Calculated properties

TmAuTe2 in C2/m by r²SCAN+rVV10 => formation enthalpy -0.92 eV per atom
Ti3W2Zn in P4/mmm by DFT (r2SCAN) => V/N 15.8 A^3/atom
Sc3CoGa11 in P4/mmm, (001) surface, no spin by DFT (r2SCAN) => surface formation energy 1.06 J m⁻²
ZrTe5 in Cmcm by r²SCAN+D4 => magnetic moment 0.00 μB/atom
KBiTe2 in R-3m, temperature: 600, bands: hse06, carriers: holes, doping: 19 by strained cells' levels (r²SCAN, without spin-orbit coupling) => DP constant for holes 1.8 eV
MoO3 in Cc by a switching path (energies and Berry phases in r²SCAN+U) => ideal switching field 23.4 MV/cm
Sc2Al4C3O3 in P-6m2 by HSE06 with spin-orbit coupling where it matters, over all directions => average electron effective mass 0.56 m_e
ZrNb2 in P63/mmc by linear response in r²SCAN => λe-ph 0.91
PbNb2O6 in C2/c by DFT (r2SCAN) => formation enthalpy -2.61 eV per atom
MnNi4Al2Ge in R-3m, (11-20) surface by DFT (r2SCAN) => WF 4.71 eV
W2ReC3 in P-6m2, (10-13) surface by DFT (r2SCAN) => surface formation energy 3.78 J m⁻²
Cs6TlGaSb4 in P21/m, temperature: 300, mass of: Ga, mass: 204.4 by Boltzmann equation in r²SCAN, with Ga's mass set to 204.4 => relative coherence contribution to the lattice thermal conductivity at 300 K (BTE, r2SCAN, one element's mass changed) 48.00 %, Γ_4ph/Γ_total of heat-carrying phonons at 300 K (r2SCAN, BTE, mass of one element changed) 18.0 %, phonon mean free path at 50% cumulative lattice thermal conductivity at 300 K (BTE, r2SCAN, one element's mass changed) 6.8 nm, r2SCAN phonon thermal conductivity in the a direction at 300 K from Boltzmann transport theory with one element's mass artificially altered 0.18 W/(m·K), r2SCAN lattice thermal conductivity κ_lat in the b direction at 300 K from the Boltzmann transport equation with one element's mass altered 0.21 W/(m·K), c-axis lattice thermal conductivity at 300 K from the Boltzmann transport equation in r2SCAN with the atomic mass of one element altered 0.14 W/(m·K)
NaInCl2 in Cm by r²SCAN+rVV10 => magnetic moment 0.00 μB/atom
AlGeSe in R-3m by a photodiode's simulation (drift-diffusion, with HSE06's gap and carriers and r²SCAN+rVV10's spectrum) => bandwidth-efficiency product (BEP) 0.00 GHz, quantum efficiency at a wavelength of 940 nm 0.00 %
Mo2Os2N in R-3m by vdW-DF-cx => V/N 12.6 A^3/atom
AgZn3 in Pmm2 by DFT (r2SCAN) => theoretical density 8.50 g/cm^3, formation energy ΔEcp relative to the most competing phases 8 meV/atom, E_coh per atom 1.85 eV per atom, DOS at EF 0.21 per eV per atom
AlN, temperature: 500 by DFT (r2SCAN) => LTC in the direction of easiest heat flow at 500 K from the phonon Boltzmann equation at the r2SCAN level 165.93 W/(m·K), isotopically pure average lattice thermal conductivity at 500 K (r2SCAN, BTE) 160.69 W/(m·K), proportion of heat-carrying phonon scattering due to four-phonon interactions in an r2SCAN BTE calculation at 500 K 4.0 %, phonon mean free path at 50% cumulative lattice thermal conductivity at 500 K (BTE, r2SCAN) 95.8 nm, a-axis lattice thermal conductivity at 500 K (r2SCAN, phonon BTE) 165.93 W/(m·K), phonon thermal conductivity along b at 500 K from r²SCAN Boltzmann transport calculations 165.93 W/(m·K)
ZnAl4ON4 in P63mc by DFT (r2SCAN) => B0 199 GPa
NaZnMoO4(OH) in Pnma by r²SCAN+rVV10 => magnetic moment 0.00 μB/atom
Ge(SeO3)2 in P-3 by DD-RSH-CAM with spin-orbit coupling => computed electronic band gap 5.94 eV [measured: Ge(SeO3)2 (P21/c): band gap 5.27 eV (powder, optical diffuse reflectance)]
Pb3Sb4O9 in R3, (10-10) surface by DFT (r2SCAN) => surface formation energy 0.19 J m⁻²
ZnBeTe2 in P-4m2 by hybrid DFT (HSE06) => computed direct gap Eg^dir 2.37 eV
2H-CuAlO2 in P63/mmc by Boltzmann equation in r²SCAN => Wigner coherence term as a fraction of the total lattice thermal conductivity at 300 K (r2SCAN, Boltzmann transport) 0.35 %, max-to-min anisotropy ratio of the phonon thermal conductivity at 300 K from r²SCAN BTE calculations 1.41, worst-direction phonon thermal conductivity kph at 300 K (Boltzmann transport, r2SCAN) 56.22 W/(m·K), mean relative phonon linewidth at 300 K (BTE, r2SCAN) 1.70 %, mean κ_lat at T = 300 K obtained by solving the phonon Boltzmann equation with r2SCAN force constants 63.85 W/(m·K), r²SCAN κl,avg at T = 300 K and grain size d = 20 nm 16.3 W/(m·K) [measured: CuAlO2 (delafossite, R-3m): thermal conductivity 3.5 W/(m K) (298 K, bulk material)]
SrPt2O4 in P42/mmc by DFT (r2SCAN) => shear modulus 39 GPa, Young's modulus (Y) 97 GPa
Sc4SiTe3 in P2/c, (10-1) surface by DFT (r2SCAN) => surface formation energy 0.53 J m⁻²
Mg2SiSe4 in I-4 by r²SCAN+rVV10 => B0 38 GPa
KTaSb2O6 in Pmm2 by r²SCAN with the gap of HSE06, with independent particles => extinction coefficient k of the film at 193 nm 1.20, n_film(193 nm) 2.34
MoSi2N4 in P63/mmc by r²SCAN with the gap of HSE06, with independent particles => extinction coefficient k of the film at 248 nm 1.19, n_film(248 nm) 2.05
Bi3Ir8Sb5Se6S2 in P1 by DFT (r2SCAN) => theoretical density 11.13 g/cm^3, formation energy ΔEcp relative to the most competing phases 23 meV/atom, E_coh per atom 4.50 eV per atom
ZrNb3In2C2 in P3m1 by anisotropic Eliashberg theory in r²SCAN => r2SCAN superconducting critical temperature from the anisotropic Eliashberg equations with any spin–orbit coupling (SOC) correction applied 0.0 K
Ag3AuGa4Te8 in Pc by r²SCAN+rVV10 => LTC in the direction of easiest heat flow at 300 K from the phonon Boltzmann equation at the r2SCAN level 0.45 W/(m·K)
CsNiSn4 in I4/mcm by a learned potential, on a structure that the potential relaxed and DFT didn't => V_MLIP (MLIP-relaxed geometry, not DFT-relaxed) 29.84 A^3/atom, MLIP formation energy (MLIP-relaxed structure, no DFT relaxation) -0.190 eV per atom, ML-potential decomposition energy (negative if stable, structure relaxed by the potential and not by DFT) 74 meV/atom